DFT results

Calculations on YPdLi<sub>4</sub> (F-43m, cubic) with r2SCAN-L yield a mean density of states in a window of roughly ±0.2 eV centred on E<sub>F</sub> of 0.860 states/eV per atom.
With HISS, we obtain for VMoN (P31m) a mean density of states in a window of roughly ±0.2 eV centred on E<sub>F</sub> of 0.482 states/eV per atom.
Calculations on ScLaSi<sub>2</sub> (Amm2, orthorhombic) with WC yield a mean density of states in a window of roughly ±0.2 eV centred on E<sub>F</sub> of 0.803 states/eV per atom and an avg. Fermi velocity v<sub>F</sub> of 2.536 10⁵ m/s.
With DFT-PBEsol, we obtain for CrB-type zirconium monosilicide a mean density of states in a window of roughly ±0.2 eV centred on E<sub>F</sub> of 0.282 states/eV per atom, an avg. Fermi velocity v<sub>F</sub> of 4.998 10⁵ m/s, an isotropically averaged Drude plasma energy of 3.634 eV and a mean ρ<sub>0</sub> × λ over crystal directions of 23.04 10⁻¹⁶ Ω m².
With DFT-PBEsol, we obtain for PtAu2Zn (P4/mmm) (on the lattice of NiAu2Zn) a mean density of states in a window of roughly ±0.2 eV centred on E<sub>F</sub> of 0.232 states/eV per atom, an isotropically averaged Drude plasma energy of 5.030 eV, an intraband plasma energy for polarisation parallel to the basal plane of 5.453 eV, a c-axis unscreened plasma energy of 4.052 eV, a mean ρ<sub>0</sub> × λ over crystal directions of 16.30 10⁻¹⁶ Ω m² and a ρλ perpendicular to the c-axis of 14.07 10⁻¹⁶ Ω m².
With DFT-PBEsol, we obtain for Cu<sub>2</sub>ZrP<sub>2</sub> (P-3m1, trigonal) a mean density of states in a window of roughly ±0.2 eV centred on E<sub>F</sub> of 0.146 states/eV per atom.
Calculations on AgCuIn (I4mm, tetragonal) ((100)-plane biaxial strain: -1.5%) with DFT-PBEsol yield a mean density of states in a window of roughly ±0.2 eV centred on E<sub>F</sub> of 0.260 states/eV per atom, an avg. Fermi velocity v<sub>F</sub> of 11.63 10⁵ m/s, a strain energy E<sub>s</sub> of 0.875 meV/atom and a mean in-plane stress σ<sub>∥</sub> (positive = tensile) of -0.676 GPa.
Calculations on VB3 (R-3m) with DFT-PBEsol yield a mean density of states in a window of roughly ±0.2 eV centred on E<sub>F</sub> of 0.248 states/eV per atom, a polycrystalline shear modulus in the Voigt-Reuss-Hill approximation of 181.4 GPa, a Hill Young's modulus E<sub>H</sub> of 437.6 GPa, a second-order elastic constant C<sub>11</sub> of 585.5 GPa, a second-order elastic constant C<sub>12</sub> of 123.1 GPa and a second-order elastic constant C<sub>13</sub> of 172.8 GPa.
Calculations on ZrCo<sub>2</sub>P<sub>2</sub> (P-3m1, trigonal) (+1% uniaxial strain parallel to [11-20]) with DFT (LDA) yield a mean density of states in a window of roughly ±0.2 eV centred on E<sub>F</sub> of 0.846 states/eV per atom.
With DFT (LDA), we obtain for Ti2SiSn (I-4m2) a mean density of states in a window of roughly ±0.2 eV centred on E<sub>F</sub> of 0.750 states/eV per atom and an avg. Fermi velocity v<sub>F</sub> of 3.193 10⁵ m/s.
Calculations on YHfPt<sub>4</sub>Ge<sub>2</sub> (P-6m2, hexagonal) with MS2 yield a mean density of states in a window of roughly ±0.2 eV centred on E<sub>F</sub> of 0.190 states/eV per atom.
Calculations on Ti<sub>4</sub>PdAg<sub>3</sub> (P4/mmm, tetragonal) with vdW-DF3-opt1 yield a mean density of states in a window of roughly ±0.2 eV centred on E<sub>F</sub> of 1.200 states/eV per atom.
With DFT-PBEsol, we obtain for Zn<sub>3</sub>In<sub>2</sub>Te<sub>2</sub> (R-3m, rhombohedral) (in the unit cell of Ni<sub>3</sub>In<sub>2</sub>Te<sub>2</sub>) (remark: doubtful) a mean density of states in a window of roughly ±0.2 eV centred on E<sub>F</sub> of 0.355 states/eV per atom.
With DFT-HSE06, we obtain for Ti<sub>4</sub>AuAg (P4/mmm, tetragonal) a mean density of states in a window of roughly ±0.2 eV centred on E<sub>F</sub> of 0.327 states/eV per atom.
With r2SCAN+SOC, we obtain for Lu<sub>3</sub>TeS<sub>2</sub> (P-3m1, trigonal) a mean density of states in a window of roughly ±0.2 eV centred on E<sub>F</sub> of 0.483 states/eV per atom.
As measured, CoFe0.5Al0.5 (Pm-3m) has an ordered moment of 2.68 μB (film, 10 nm, for Fe, 300 K, XMCD sum rules). With DFT-PBEsol, we obtain for Co2FeAl (Fm-3m) (-3% biaxial strain in the (001) plane, other dimensions held) a mean density of states in a window of roughly ±0.2 eV centred on E<sub>F</sub> of 0.324 states/eV per atom, an avg. Fermi velocity v<sub>F</sub> of 5.336 10⁵ m/s, a spin polarization ratio near the Fermi energy of 29.60 %, a largest atomic spin magnetic moment of 2.659 μ_B, a strain energy E<sub>s</sub> of 30.96 meV/atom and a mean in-plane stress σ<sub>∥</sub> (positive = tensile) of -16.04 GPa.
Calculations on Sc<sub>3</sub>ZnN (Pm-3m, cubic) with DFT-HSE06 yield a mean density of states in a window of roughly ±0.2 eV centred on E<sub>F</sub> of 0.179 states/eV per atom, a polycrystalline shear modulus in the Voigt-Reuss-Hill approximation of 94.23 GPa, a Hill Young's modulus E<sub>H</sub> of 221.4 GPa, a second-order elastic constant C<sub>11</sub> of 233.9 GPa, a second-order elastic constant C<sub>12</sub> of 53.31 GPa and a second-order elastic constant C<sub>44</sub> of 96.96 GPa.
Calculations on TaNb<sub>4</sub> (R-3m, rhombohedral) (in the unit cell of TaMo<sub>4</sub>) with DFT-HSE06 yield a mean density of states in a window of roughly ±0.2 eV centred on E<sub>F</sub> of 1.014 states/eV per atom.
Calculations on MoAgNi<sub>2</sub> (I-4m2, tetragonal) with DFT-HSE06 yield a mean density of states in a window of roughly ±0.2 eV centred on E<sub>F</sub> of 0.544 states/eV per atom, an avg. Fermi velocity v<sub>F</sub> of 4.059 10⁵ m/s, a polycrystalline shear modulus in the Voigt-Reuss-Hill approximation of 51.10 GPa, a Hill Young's modulus E<sub>H</sub> of 141.7 GPa, a second-order elastic constant C<sub>11</sub> of 256.9 GPa and a second-order elastic constant C<sub>12</sub> of 221.8 GPa.
With DFT-r2SCAN, we obtain for TiIrRhIn (I-4m2, tetragonal) ((001)-plane biaxial strain: -0.5%) a mean density of states in a window of roughly ±0.2 eV centred on E<sub>F</sub> of 0.285 states/eV per atom, an avg. Fermi velocity v<sub>F</sub> of 6.663 10⁵ m/s, a strain energy E<sub>s</sub> of 0.762 meV/atom and a mean in-plane stress σ<sub>∥</sub> (positive = tensile) of -1.401 GPa.
With r2SCAN+SOC, we obtain for A15 V3Au (Pm-3n) (+2.4% biaxial strain in the (001) plane, other dimensions held) (remark: doubtful: the average over energy may be far from the value at the Fermi level itself, and can even change the other way) a mean density of states in a window of roughly ±0.2 eV centred on E<sub>F</sub> of 1.662 states/eV per atom.
With DFT-PBEsol, we obtain for PdAu<sub>5</sub> (Cmmm, orthorhombic) a mean density of states in a window of roughly ±0.2 eV centred on E<sub>F</sub> of 0.322 states/eV per atom.
Calculations on SrNiCuGa (R3m, rhombohedral) with DFT-PBEsol yield a mean density of states in a window of roughly ±0.2 eV centred on E<sub>F</sub> of 0.533 states/eV per atom and an avg. Fermi velocity v<sub>F</sub> of 5.532 10⁵ m/s.
With DFT-PBEsol, we obtain for Mg<sub>2</sub>Rh<sub>3</sub>In (Cmmm, orthorhombic) (uniaxially strained by -2.25% along [100], zero transverse strain) a mean density of states in a window of roughly ±0.2 eV centred on E<sub>F</sub> of 0.395 states/eV per atom, a strain energy E<sub>s</sub> of 6.383 meV/atom and a tension-positive uniaxial stress of -6.202 GPa.